DFT results

When AlCoO$_3$ (space group R$\bar{3}$, no. 148) (at 3 GPa) is calculated with GGA-PBE, the electron effective mass is 1.77 mₑ.
We ran BLYP on WO$_3$ (tungsten trioxide) (space group P$\bar{4}$2$_1$m, no. 113) (+1.2% biaxial strain in the (001) plane) (remark: doubtful) and found that its electron effective mass is 0.41 mₑ. Measurements on unstrained WO3 (P21/c) find an electron mass of 0.9 m_e (298 K, approximate value).
We ran optB88-vdW on GaAl5Sb6 (space group Cm) and found that its electron effective mass is 0.10 mₑ.
We ran AM05 on 2H-silicon carbide (space group P6$_3$mc, no. 186) (+2.4% biaxial strain in the (10-10) plane, other dimensions held) and found that its electron effective mass is 0.36 mₑ. Experiment gives unstrained SiC (alpha, wurtzite, P63mc) an electron mass of 0.6 m_e (300 K).
We ran rev-vdW-DF2 on ordered Sn$_{0.5}$Ge$_{0.5}$O (space group Cmc2$_1$, no. 36) (at 4.5 GPa) and found that its electron effective mass is 0.32 mₑ.
When AlB$_3$N$_4$ (space group Imm2, no. 44) (at 6 GPa) is calculated with PBE+D3(BJ) (remark: doubtful), the electron effective mass is 0.72 mₑ.
We ran GGA-PBEsol on LiNbO$_3$ (lithium niobate) (space group C2/m, no. 12) (remark: doubtful) and found that its electron effective mass is 1.37 mₑ.
We ran SCAN on H$_2$KO$_3$PTe (space group Cm, no. 8) (-1.2% uniaxial strain along [010]) and found that its electron effective mass is 0.67 mₑ.
We ran GGA-PBE on LiNaO$_6$Ta$_2$ (space group R3, no. 146) and found that its electron effective mass is 0.90 mₑ.
When Mg$_3$S$_3$SeZn (space group Pmm2, no. 25) is calculated with GLLB-SC, the electron effective mass is 0.28 mₑ.
We ran r²SCAN on YSc2AlN4 (space group I4/mmm) and found that its electron effective mass is 0.30 mₑ.
We ran TPSS on GeO$_8$TiZr$_2$ (space group Cm, no. 8) (+3% biaxial strain in the (100) plane, other dimensions held) and found that its electron effective mass is 1.38 mₑ.
We ran GGA-PBE on BaSnO$_3$ (barium stannate) (space group Imma, no. 74) and found that its electron effective mass is 0.13 mₑ. Experiment gives BaSnO3 (Pm-3m) an electron mass of 0.35 m_e (film, 9e+19 carriers per cm³, La-doped, heteroepitaxial on SrTiO3, IR spectroscopy).
When Cd6SSeTe4 (space group #143) is calculated with GGA-PBE, the electron effective mass is 0.05 mₑ.
We ran GGA-PBEsol on Ba2PbZrO6 (space group P4/mmm) and found that its electron effective mass is 0.30 mₑ.
We ran GFN1-xTB (tight binding) on ordered Ge$_{0.2}$Si$_{0.8}$C (space group P3m1, no. 156) and found that its electron effective mass is 0.71 mₑ.
We ran GGA-PBEsol on Cd$_2$O$_6$SnTi (space group R3, no. 146) and found that its electron effective mass is 0.32 mₑ.
When LiNaTe$_4$Y$_2$ (space group Cm, no. 8) is calculated with r²SCAN, the electron effective mass is 0.43 mₑ.
We ran r²SCAN on Hf3ZrO8 (space group P-4m2) and found that its electron effective mass is 1.07 mₑ.
When an ultrathin sheet of ordered MoS$_{1.5}$Te$_{0.5}$ is calculated with r²SCAN, the electron effective mass is 0.48 mₑ.
We ran r²SCAN on zincblende copper(I) iodide (-2.25% biaxial strain in the (111) plane) and found that its electron effective mass is 0.18 mₑ. In the lab, unstrained CuI (F-43m) shows an electron mass of 0.3 m_e (quoted handbook value).
When AgSe (space group Pnma, no. 62) is calculated with GGA-PBE, the electron effective mass is 0.44 mₑ.
We ran GGA-PBEsol on ordered Hg$_{0.25}$Zn$_{0.75}$Te (space group Amm2, no. 38) (-2% uniaxial strain along [010]) and found that its electron effective mass is 0.05 mₑ.
We ran GGA-PBEsol on ordered Ga$_{0.2}$Al$_{0.8}$P (space group R3m, no. 160) and found that its electron effective mass is 0.33 mₑ.
We ran GGA-PBEsol on LaLu$_2$O$_6$Y (space group P4/mmm, no. 123) and found that its electron effective mass is 0.70 mₑ.
When Sb$_2$O$_3$ (antimony trioxide) (space group P$\bar{3}$m1, no. 164) is calculated with revTPSS (remark: doubtful: the gap is so narrow that the bands may be inverted), the electron effective mass is 0.21 mₑ.
When Ba$_3$O$_9$Ti$_2$Zr (space group Pmm2, no. 25) (+2.4% biaxial strain in the (001) plane) is calculated with DFT-LDA, the electron effective mass is 0.70 mₑ.
When ordered Cd$_{0.2}$Mg$_{0.8}$O (space group I$\bar{4}$m2, no. 119) (-2.4% biaxial strain in the (001) plane) is calculated with GGA-PBEsol, the electron effective mass is 0.35 mₑ.
When gamma-copper(I) bromide is calculated with GGA-PBEsol, the electron effective mass is 0.12 mₑ. When it is measured, the electron mass is 0.2 m_e (zincblende).
When Ba$_2$O$_6$TiZr (space group Pmm2, no. 25) (-0.75% uniaxial strain along [001]) is calculated with WC, the electron effective mass is 0.89 mₑ.
When Na2BiSbO6 (space group R3) is calculated with PBE+D3(BJ), the electron effective mass is 0.41 mₑ.
When ScB7N8 (space group Cm) is calculated with DFT-LDA (remark: doubtful), the electron effective mass is 3.40 mₑ.